Simulation summary

compound, space group, system, observed, functional, remark, result
HfZr2TiO8, "Cm, #8", -, -, SCAN, doubtful: it includes the strain energy of another functional's geometry, formation energy -3.71 eV per atom
Li3Ag, "P63/mmc, #194", -, -, PBE+D3(BJ), -, calculated band gap 0.00 eV
Cd3Zn2O5, "I4/mmm, #139", -, -, MACE-MPA-0 (machine-learned potential), -, volume 12.4 Å³ per atom
Pb3HfZr2O9, "Cmmm, #65", -, -, r2SCAN meta-GGA, doubtful, electron effective mass 0.31 electron masses
Fe2Ni2O, "Cmmm, #65", -, -, DFT (PBEsol), -, density 7.694 g/cm³; mean distance to the nearest neighbour 1.967 Å; lattice constant a 6.176 Å; lattice constant c 2.598 Å; mean distance from the O site to its 6 nearest neighbours 2.003 Å
LiAgO, "R3m, #160", -, -, DFT (PBE), -, density of states within about 0.4 eV of the Fermi level 0.474 states/eV per atom
Sr3Tc2O8, R-3m, -, -, r2SCAN meta-GGA, -, density of states within about 0.4 eV of the Fermi level 0.760 states/eV per atom
tungsten sulfide selenide (WSeS), "P-6m2, #187", -2.4% (0001) biaxial strain, -, GFN1-xTB (tight binding), -, electron effective mass 0.66 electron masses
MnNi6Pt, P4/mmm, -, -, PW91, doubtful, density of states within about 0.2 eV of the Fermi level 1.526 states/eV per atom; spin polarisation near the Fermi level -29.76 %; largest spin moment on one atom 3.043 μB
Ni2ZnPb, "Fm-3m, #225", in the Ni2ZnGe lattice, -, DFT (PBEsol), -, elastic constant C44 113.2 GPa; largest spin moment on one atom 0.000 μB; Poisson's ratio (Hill average) 0.412
MnFePtNi, "Pmmm, #47", -1.5% (010) biaxial strain, -, DFT (PBEsol), not the ground state, longest distance from Pt to its first shell of neighbours 2.583 Å; strain normal to the (010) plane 1.690 %
ScAlN2, "P3m1, #156", -, -, PET-OMAD-S+D3(BJ) (machine-learned potential), -, volume 12.0 Å³ per atom
Na4PNF2, P3m1, at 3 GPa, -, LAK, -, density of states within about 0.2 eV of the Fermi level 0.168 states/eV per atom
RuNiAl2, Fm-3m, -, -, DFT (PBEsol), -, volume 12.4 Å³ per atom
Sn2CSi, "R3m, #160", -, -, DFT (PBEsol), -, volume 21.0 Å³ per atom
HfNbO4, "P21212, #18", in the HfTiO4 lattice, -, DFT (PBEsol), -, calculated band gap 0.00 eV
vanadium(IV) carbide (VC), "Fm-3m, #225", in the TiC lattice, -, AM05, without LO-TO splitting, highest zone-center phonon 434 cm⁻¹
GeSi2O6, "C2, #5", "+2% [001] uniaxial strain, lateral dimensions fixed", -, DFT (PBE), without LO-TO splitting, highest zone-center phonon 1089 cm⁻¹
InAlPAs, "Pmm2, #25", -1.5% (001) biaxial strain, -, DFT (PBEsol), -, lattice constant a 4.007 Å; lattice constant b 4.032 Å; lattice constant c 5.864 Å; density 4.341 g/cm³; mean distance to the nearest neighbour 2.439 Å; shortest distance from As to its first shell of neighbours 2.448 Å
V2WC3, "I4/mmm, #139", -, -, AM05, doubtful: it includes the strain energy of another functional's geometry, formation energy -0.26 eV per atom
Na3Cl2F, "I4/mmm, #139", -, -, MS2, -, calculated band gap 5.59 eV
Pb2Si3C3Sn2, "R3m, #160", -, -, DFT-LDA, -, volume 17.7 Å³ per atom
ScYAl2N4, "P-42m, #111", -, -, PET-OMAD-S+D3(BJ) (machine-learned potential), without LO-TO splitting, highest zone-center phonon 666 cm⁻¹
PtCoGeSi, Pmn21, -, -, DFT (PBE), -, volume 14.4 Å³ per atom
hexagonal boron nitride, -, "+1.5% [1-100] uniaxial strain, lateral dimensions fixed", "BN (hexagonal (layered), P63/mmc): smallest direct gap 6.42 eV (film, 300 K, photocurrent excitation spectroscopy)", GW (G0W0@LDA), -, calculated smallest direct gap 4.863 eV
MnBi2Se4, -, two-dimensional structure, -, DFT (PBEsol), -, ionization energy 5.10 eV
Co2NiSi6, "P-3m1, #164", -, -, DFT (PBE), -, density of states within about 0.2 eV of the Fermi level 0.222 states/eV per atom
AlIn2N3, "Cc, #9", -, -, r2SCAN meta-GGA, -, density 6.058 g/cm³; mean distance to the nearest neighbour 1.980 Å; lattice constant a 5.844 Å; lattice constant b 10.19 Å; lattice constant c 5.806 Å; β of the conventional cell 108.8 °
Sn2GeS3, P-3m1, -, -, DFT (PBEsol), -, elastic constant C44 58.87 GPa; Poisson's ratio (Hill average) 0.252; longitudinal speed of sound in a polycrystal 4.764 km/s; transverse speed of sound in a polycrystal 2.742 km/s; elastic Debye temperature 323.1 K
InBN2, "P-6m2, #187", -, -, DFT-LDA, doubtful: so small a gap may close between the k-points, calculated band gap 0.07 eV
rhombohedral lanthanum aluminium oxide, "R-3c, #167", uniaxial [11-20] strain of +2.25%, -, r2SCAN meta-GGA, -, electron effective mass 0.66 electron masses
RhNiAl2, "P4/mmm, #123", -, -, DFT (PBEsol), -, formation energy -0.87 eV per atom